Na4SrSe2F2 [P4/mmm]
functional: PBEsol+D3(BJ)
remark: doubtful: it includes the strain energy of another functional's geometry
heat of formation: -1.72 eV atom⁻¹

anti-La2O3-type Mg3Sb2
functional: PET-OMat-S (machine-learned potential)
mean atomic volume: 26.5 Å³ per atom
measured: volume 26.18 Å³/atom (diffraction)

tetragonal KCoO2 [No. 82], -0.75% (001) biaxial strain
functional: DFT-PBE
maximum local spin moment: 2.174 Bohr magnetons
strain-induced change in total energy: 0.405 meV/atom
avg. in-plane stress (+ = tension): -0.513 GPa

orthorhombic FeTeO4 [No. 65]
functional: DFT-PBEsol
remark: not the ground state; doubtful
density of electronic states g(E) within roughly 0.4 eV on either side of the Fermi level: 0.402 states/eV per atom
spin polarisation of the electronic states near the Fermi level: -64.05 %